Q: What does DFT-PBEsol give for rock salt AgBr (space group No. 225) ((111) plane strained biaxially by +1%, remaining dimensions unchanged)?
A: The average electron effective mass is 0.18 m_e.
As measured, unstrained AgBr (Fm-3m) has an electron mass of 0.215 m_e.

Q: What does DFT-PBE give for SnSi2C3 (space group No. 156) (-1% equibiaxial strain in (0001))?
A: The mean atomic volume is 12.5 A^3/atom.

Q: What does DFT-PBEsol give for Hg2Mg4Se3Te3 (space group No. 156) (remark: doubtful)?
A: The elastic stiffness c44 is 11.30 GPa, the VRH Poisson's ratio is 0.381, the polycrystalline P-wave velocity is 3.331 km s⁻¹, the isotropic aggregate V_S is 1.461 km s⁻¹ and the Debye temperature (elastic) is 157.6 K.

Q: What does DFT (LDA) give for the lead copper sulfide Pb2CuS3 (space group No. 174)?
A: The computed band-gap energy is 0.00 eV.

Q: What does EAM (force field) give for body-centered cubic W (-1.5% equibiaxial strain in (001))?
A: The mean atomic volume is 15.6 A^3/atom.
As measured, unstrained W (Im-3m) has a volume of 15.85 Å³/atom (diffraction).

Q: What does PET-OMAD-S+D3(BJ) (machine-learned potential) give for the calcium beryllium arsenide CaBe2As2 (space group No. 164) (+2% strain along [0001], no Poisson relaxation) (remark: without LO-TO splitting)?
A: The ω_max(Γ) is 470 cm^-1.

Q: What does DFT-PBEsol give for the scandium yttrium aluminum oxide ScYAl2O6 (space group No. 225)?
A: The mean atomic volume is 9.7 A^3/atom.

Q: What does DFT-PBEsol give for In3Ga2P5 (space group R3m)?
A: The computed band-gap energy is 0.66 eV.

Q: What does GFN1-xTB (tight binding) give for W3MoS8 (space group P-6m2) (+4.5% biaxial strain in the (0001) plane)?
A: The mean atomic volume is 18.4 A^3/atom.

Task: estimate the DFT-PBE result for AlGaP2 (space group P-4m2) (P-4m2 order with 67% unlike pairs).
Answer: ΔE relative to the P-4m2 ordered structure (22% unlike pairs) 1.192 meV per atom

Task: estimate the PBE+D3(BJ) result for ZnNSe3 (space group No. 12).
Answer: DOS within ~0.2 eV of E_F 0.243 states/eV per atom

Q: What does MACE-MPA-0 (machine-learned potential) give for Eu2OTe (space group No. 166) (+0.8% strain applied along the [11-20] axis)?
A: The mean atomic volume is 24.0 A^3/atom.